Calculated properties

According to rVV10, C12H16HgN2S8 (C2/m) has a formation energy per atom of -0.04 eV per atom.
According to rSCAN, monoclinic C₂H₁₀N₂OTe₃W (No. 14) (remark: doubtful: it includes the strain energy of another functional's geometry) has a formation energy per atom of -0.34 eV per atom.
According to DFT-r2SCAN, monoclinic Mg₈TiSi₃O₁₆ (No. 6) has a computed electronic band gap of 5.18 eV.
According to mBEEF, monoclinic Pb₆H₁₈F₂N₂Pd (No. 12) (remark: doubtful: it includes the strain energy of another functional's geometry) has a formation energy per atom of 0.12 eV per atom.
At the DFT (LDA) level, tetragonal Cd₃BN₃ (No. 123) shows a formation energy per atom of 0.05 eV per atom.
According to MACE-MPA-0 (machine-learned potential), monoclinic K₄TiVF₁₀ (No. 12) has a lowest q = 0 optical phonon frequency ν_opt (minus sign if imaginary) of 52.72 cm-1.
According to DFT-HSE06, tetragonal ScAgGe₂ (No. 129) has a lowest q = 0 optical phonon frequency ν_opt (minus sign if imaginary) of 59.44 cm-1.
At the DFT-PBEsol level, Cs2AgBiCl6 (P4/mmm) (P4/mmm order with 67% unlike pairs) shows a volume of 30.6 Å^3/atom. In experiments on Cs2AgBiCl6 (Fm-3m), the volume is 31.43 Å³/atom (293 K, diffraction).
According to OFR2, Tl2BaPtO4 (I-4m2) has a volume of 17.2 Å^3/atom.
According to DFT (LDA), HfPd7 (Fm-3m) (at 3 GPa) has a volume of 14.4 Å^3/atom.
According to DFT-r2SCAN, rhombohedral C₄F₆ (No. 166) (6 GPa) has a computed electronic band gap of 6.21 eV.
According to HISS, rhombohedral CdLa₂MnO₆ (No. 148) has a maximum site-projected spin moment of 2.793 μ_B.
According to MACE-MPA-0 (machine-learned potential), cubic Sc₃In has a polycrystalline longitudinal sound velocity of 5.090 km s⁻¹, an isotropic aggregate V_S of 3.122 km s⁻¹ and a Debye temperature Θ_D from the average sound velocity of 358.3 K. When Sc3In (P63/mmc) is measured, the Debye temperature is 343 K (from elastic constants, sound velocity).
According to DFT-r2SCAN, rhombohedral In₃ScO₆ (No. 148) (at the lattice parameters of Y₃ScO₆) has an elastic stiffness c13 of 73.54 GPa, an elastic stiffness c33 of 148.7 GPa, an elastic stiffness c44 of 63.91 GPa, an isotropic Poisson ratio (VRH) of 0.289, a polycrystalline longitudinal sound velocity of 5.606 km s⁻¹ and an isotropic aggregate V_S of 3.054 km s⁻¹.
According to rVV10, triclinic C₆H₈B₂O₄ (No. 2) (+2.4% equibiaxial strain in (010)) has a CBM effective mass of 1.53 m_e.
At the DFT-PBEsol level, tetragonal MnFeIr₂Co₂Ga₂ (No. 115) shows an average DOS within approximately ±0.2 eV of the Fermi level of 0.322 states/eV per atom, a degree of spin polarisation around E_F of 66.45 % and a maximum site-projected spin moment of 3.119 μ_B.
According to DFT-PBEsol, trigonal Ge₆SiC (No. 156) (-1.2% equibiaxial strain in (0001)) has an average DOS within approximately ±0.2 eV of the Fermi level of 0.093 states/eV per atom, an energy relative to the unstrained structure of 3.475 meV atom⁻¹ and an average in-plane stress (σ_xx + σ_yy)/2 (tensile > 0) of -2.340 GPa.
According to DFT-HSE06, trigonal Ga₂SiGeO₆ (No. 157) (9 GPa) has a lattice constant a of 4.836 Å, a unit-cell parameter c of 5.604 Å, a density ρ of 4.918 g/cm^3, a mean nearest-neighbour (NN) spacing of 1.747 Å, a shortest O–neighbor distance in the first coordination shell of 1.631 Å and a largest O–ligand distance in the first coordination shell of 1.920 Å.
According to MACE-MPA-0 (machine-learned potential), MgZn4SSe4 (R3m) (-0.75% biaxial strain in the (10-10) plane) has an energy relative to the unstrained structure of 0.844 meV atom⁻¹ and an average in-plane stress (σ_xx + σ_yy)/2 (tensile > 0) of -0.764 GPa.
According to PET-OMAD-S (machine-learned potential), hexagonal Pt₂Zn₄AlSi (No. 187) has a G_VRH of 46.51 GPa, a VRH-averaged elastic modulus E of 124.9 GPa, an elastic stiffness c11 of 228.7 GPa, an elastic stiffness c12 of 128.9 GPa, an elastic stiffness c13 of 65.52 GPa and an elastic stiffness c33 of 225.2 GPa.
According to PET-OMat-S (machine-learned potential), orthorhombic TaCu₂ (No. 71) (remark: doubtful: it relaxed to a cell whose proportions differ from the given one's by over 8%; without LO-TO splitting) has a highest optical phonon frequency at Γ of 207 cm-1.
According to DFT-HSE06, MgLa2SiO6 (R-3) (-3.6% biaxial strain in the (0001) plane, other dimensions held) has a CBM effective mass of 0.49 m_e.
At the DFT-r2SCAN level, CsMnCl3 (Pm-3m) (+3% biaxial strain in the (001) plane, other dimensions held) shows a net spin moment of 0.00 μ_B/atom.
According to BEEF-vdW, Ti6In2C (Fm-3m) has a computed electronic band gap of 0.00 eV.